When cubic HfAuCu4 (No. 216) is calculated with PET-OMat-S (machine-learned potential), the E_form is -0.27 eV per atom. When tetragonal EuAg3Ga (No. 107) is calculated with GGA-PBEsol, the volumetric mass density is 8.779 g cm⁻³, the average nearest-neighbor distance is 2.702 Å, the unit-cell edge length a is 4.157 Å, the c-axis length is 11.94 Å and the avg. NN distance at the Eu site (18 neighbors) is 3.502 Å. We ran PBEsol+DMFT on Zn3MoN4 (Pmn21) and found that its highest long-lived on-site d-electron moment in the paramagnetic (PM) phase is 0.000 μB and its largest instantaneous d-shell magnetic moment is 1.651 μB. When KInO2 (R3m) is calculated with GGA-PBEsol, the theoretical lowest direct bandgap is 2.282 eV. We ran r2SCAN-L on orthorhombic ordered Ta0.5Nb0.5P (No. 25) and found that its density of states N(E) averaged over approximately EF ± 0.2 eV is 0.106 states/eV per atom. We ran r²SCAN on tetragonal CoIn2 (No. 123) and found that its density of states N(E) averaged over approximately EF ± 0.2 eV is 0.631 states/eV per atom, its ⟨vF⟩ is 5.089 10⁵ m/s, its direction-averaged Drude plasma frequency is 5.202 eV, its ab-plane unscreened plasma frequency is 5.628 eV, its Drude plasma energy ħω_p along the c axis is 4.225 eV and its ⟨ρλ⟩ (orientational average) is 10.86 10⁻¹⁶ Ω m². We ran r²SCAN on monoclinic YGaAl2N4 (No. 8) (remark: without LO-TO splitting) and found that its ω_max(Γ) is 742 cm-1. When Cu2ZnICl3 (Cm) is calculated with GFN1-xTB (tight binding), the E_mix (ref. Cu2ZnI4 and Cu2ZnCl4, both P-42m) is -19.34 meV per atom. We ran GGA-PBEsol on orthorhombic Si5C (No. 44) (at 6 GPa) and found that its unit-cell edge length a is 3.463 Å, its b is 10.67 Å, its c-axis length is 5.013 Å, its volumetric mass density is 2.733 g cm⁻³, its average nearest-neighbor distance is 2.027 Å and its min. Si–1NN distance is 1.878 Å. We ran SevenNet-0 (machine-learned potential) on Nb5Mo (Cmmm) and found that its elastic Debye temperature θD is 167.4 K. We ran r2SCAN+SOC on Ta2Nb4C3 (P-3m1) and found that its theoretical band-gap energy is 0.00 eV. When Ga5P3Sb2 (R3m) (-0.8% uniaxial strain along [11-20]) is calculated with r²SCAN, the strain energy Es is 0.537 meV per atom and the uniaxial stress σ (positive in tension) is -0.921 GPa. We ran r²SCAN on tetragonal Mn2C (No. 140) and found that its density of states N(E) averaged over approximately EF ± 0.2 eV is 0.577 states/eV per atom, its spin polarisation near the Fermi level is 16.93 % and its maximum site-projected spin moment is 2.650 μB. We ran AM05 on orthorhombic Ti2HfCN2 (No. 44) (on the lattice of Ti2NbCN2) and found that its density of states N(E) averaged over approximately EF ± 0.2 eV is 0.352 states/eV per atom. We ran PET-OMat-S (machine-learned potential) on tetragonal Rh2Au3 (No. 139) and found that its K0 is 169 GPa. We ran GGA-PBEsol on ZnPbSn2P3Sb (P1) (+1% biaxial strain in the (100) plane, other dimensions held) (remark: without LO-TO splitting) and found that its ω_max(Γ) is 322 cm-1. When hexagonal aluminum diboride (AlB2) (No. 191) (+1.2% uniaxial strain along [11-20]) is calculated with MACE-MPA-0 (machine-learned potential), the cell volume per atom is 8.4 Å^3/atom. We ran PET-OMAD-S (machine-learned potential) on tetragonal VTaSi (No. 129) (remark: doubtful: the cell is unstable against strain in DFT) and found that its elastic constant C11 is 183.1 GPa, its elastic constant C12 is 225.2 GPa, its elastic constant C13 is 99.48 GPa, its elastic constant C33 is 379.3 GPa and its elastic constant C44 is 61.16 GPa. When trigonal In2GaAs2Sb (No. 164) is calculated with PBEsol+D3, the density of states N(E) averaged over approximately EF ± 0.2 eV is 0.483 states/eV per atom. When AuS2I (C2221) is calculated with HSE06+D3, the lowest optical phonon frequency at Γ (imaginary shown as negative) is 27.43 cm-1. When Rb3TaSeTe3 (R3m) (on the lattice of K3TaSeTe3) is calculated with DSH, the theoretical lowest direct bandgap is 2.778 eV. When L10 MnPd (P4/mmm) (-2.25% uniaxial strain along [110]) is calculated with SCAN, the density of states N(E) averaged over approximately EF ± 0.4 eV is 0.435 states/eV per atom and the maximum site-projected spin moment is 4.173 μB. In experiments on unstrained MnPd (CuAuI type, P4/mmm), the ordered moment is 4.4 μB (for Mn, 298 K, neutron diffraction). When RbNaMg2Sb2 (P4mm) (on the lattice of RbNaMg2As2) is calculated with GGA-PBEsol (remark: without LO-TO splitting), the ω_max(Γ) is 303 cm-1. When hexagonal boron arsenide (BAs) (No. 194) is calculated with GFN1-xTB (tight binding) (remark: doubtful: it relaxed to a cell whose proportions differ from the given one's by over 8%), the cell volume per atom is 11.5 Å^3/atom. When BAs (F-43m) is measured, the volume is 13.63 Å³/atom (diffraction). When YCu2Si (P63/mmc) is calculated with OFR2, the density of states N(E) averaged over approximately EF ± 0.2 eV is 0.493 states/eV per atom. We ran HISS on ZrTaAu8 (Cmmm) and found that its theoretical band-gap energy is 0.00 eV. When VSnS2Se2 (P-3m1) is calculated with PBEsol+SOC, the theoretical band-gap energy is 0.00 eV. When monoclinic PtPdSe4 (No. 14) (+1.5% biaxial strain in the (001) plane) is calculated with r²SCAN, the theoretical band-gap energy is 0.20 eV. We ran MACE-MPA-0 (machine-learned potential) on TaCu2 (P6/mmm) and found that its K0 is 191 GPa. When 2Ha-tantalum diselenide (-1.6% uniaxial strain along [1-100]) is calculated with rVV10, the lowest optical phonon frequency at Γ (imaginary shown as negative) is 15.24 cm-1. When rhombohedral Ti2W5 (No. 166) is calculated with GGA-PBEsol, the cell volume per atom is 15.6 Å^3/atom. We ran MS0 on V3Te (Pm-3m) and found that its density of states N(E) averaged over approximately EF ± 0.2 eV is 0.733 states/eV per atom and its ⟨vF⟩ is 3.112 10⁵ m/s.